Calculated properties

InN (space group F-43m, No. 216) by DFT-PBEsol => empirically estimated Vickers hardness 7.962 GPa, longitudinal acoustic velocity (polycrystalline average) 5.460 km/s, speed of sound (shear waves, polycrystal) 2.764 km/s, Debye temperature from elastic wave velocities 370.0 K; vs experimental value: InN (P63mc): Vickers hardness 11.2 GPa, Debye temperature 660 K (calorimetric, fit over narrow temperature range, heat capacity Debye fit)
α-Sn (space group Fd-3m) by PET-OMAD-S (machine-learned potential) => empirically estimated Vickers hardness 2.776 GPa, longitudinal acoustic velocity (polycrystalline average) 3.420 km/s, speed of sound (shear waves, polycrystal) 1.802 km/s, Debye temperature from elastic wave velocities 183.7 K; vs experimental value: Debye temperature 210 K (gray); Sn (I41/amd): Vickers hardness 5 kgf/mm² (typical value), longitudinal speed of sound 3.32 km/s (293 K, isotropic solid), transverse speed of sound 1.67 km/s (293 K, isotropic solid)
InSb by PET-OMat-S (machine-learned potential) => empirically estimated Vickers hardness 2.429 GPa, longitudinal acoustic velocity (polycrystalline average) 3.317 km/s, speed of sound (shear waves, polycrystal) 1.728 km/s, Debye temperature from elastic wave velocities 173.6 K; vs experimental value: Knoop hardness 223 kgf/mm² (zincblende, 300 K), longitudinal speed of sound 3.59 km/s (293 K), transverse speed of sound 1.91 km/s (293 K), Debye temperature 206 K (calorimetric)
GaP (space group Pa-3, No. 205) by GFN1-xTB (tight binding) => empirically estimated Vickers hardness 6.000 GPa, longitudinal acoustic velocity (polycrystalline average) 5.411 km/s, speed of sound (shear waves, polycrystal) 3.157 km/s, Debye temperature from elastic wave velocities 378.0 K; vs experimental value: GaP (F-43m): Knoop hardness 8.24 GPa, longitudinal speed of sound 6.33 km/s, transverse speed of sound 3.75 km/s, Debye temperature 446 K (300 K)
SnGe₅N₈ (space group F-43m, No. 216) by PET-MAD-S 1.6 (machine-learned potential) => empirically estimated Vickers hardness 21.31 GPa, longitudinal acoustic velocity (polycrystalline average) 7.798 km/s, speed of sound (shear waves, polycrystal) 4.574 km/s, Debye temperature from elastic wave velocities 690.7 K
zinc-blende SiGe by GFN1-xTB (tight binding) => empirically estimated Vickers hardness 5.939 GPa, longitudinal acoustic velocity (polycrystalline average) 5.971 km/s, speed of sound (shear waves, polycrystal) 3.299 km/s, Debye temperature from elastic wave velocities 384.1 K
zinc-blende GaSb (space group F-43m) by DFT-PBEsol => empirically estimated Vickers hardness 4.582 GPa, longitudinal acoustic velocity (polycrystalline average) 4.043 km/s, speed of sound (shear waves, polycrystal) 2.335 km/s, Debye temperature from elastic wave velocities 252.5 K; vs experimental value: Knoop hardness 448 kgf/mm² (zincblende, 300 K), longitudinal speed of sound 4.3 km/s, transverse speed of sound 2.52 km/s, Debye temperature 266 K (referred to 0 K)
In₄P₃N (space group P-43m, No. 215) by DFT-PBE => empirically estimated Vickers hardness 4.926 GPa, longitudinal acoustic velocity (polycrystalline average) 4.745 km/s, speed of sound (shear waves, polycrystal) 2.555 km/s, Debye temperature from elastic wave velocities 296.4 K
InP by GFN1-xTB (tight binding) => empirically estimated Vickers hardness 3.902 GPa, longitudinal acoustic velocity (polycrystalline average) 4.748 km/s, speed of sound (shear waves, polycrystal) 2.386 km/s, Debye temperature from elastic wave velocities 266.6 K; vs experimental value: Knoop hardness 5.4 GPa, longitudinal speed of sound 5.13 km/s, transverse speed of sound 3.1 km/s (zincblende, 300 K), Debye temperature 321 K (zincblende, 0 K)
zinc-blende SnGe by DFT (r2SCAN) => empirically estimated Vickers hardness 5.440 GPa, longitudinal acoustic velocity (polycrystalline average) 4.333 km/s, speed of sound (shear waves, polycrystal) 2.555 km/s, Debye temperature from elastic wave velocities 275.0 K
GaAs by DFT-PBE => empirically estimated Vickers hardness 6.000 GPa, longitudinal acoustic velocity (polycrystalline average) 4.805 km/s, speed of sound (shear waves, polycrystal) 2.817 km/s, Debye temperature from elastic wave velocities 322.4 K; vs experimental value: Vickers hardness 7.5 GPa (sphalerite, 50 g load), longitudinal speed of sound 5150 m/s, or 5.15 km/s, transverse speed of sound 3.35 km/s (300 K), Debye temperature 345 K
Ga₄SbAs₃ (space group P-43m, No. 215) by DFT-PBE (remark: doubtful) => empirically estimated Vickers hardness 5.013 GPa, longitudinal acoustic velocity (polycrystalline average) 4.458 km/s, speed of sound (shear waves, polycrystal) 2.552 km/s, Debye temperature from elastic wave velocities 286.9 K
Ge by DFT-PBE => empirically estimated Vickers hardness 6.675 GPa, longitudinal acoustic velocity (polycrystalline average) 4.863 km/s, speed of sound (shear waves, polycrystal) 2.964 km/s, Debye temperature from elastic wave velocities 338.0 K; vs experimental value: Knoop hardness 800 kgf/mm² (diamond, 298 K), longitudinal speed of sound 5.41 km/s, transverse speed of sound 3.207 km/s (cubic, 0 K), Debye temperature 378 K (diamond)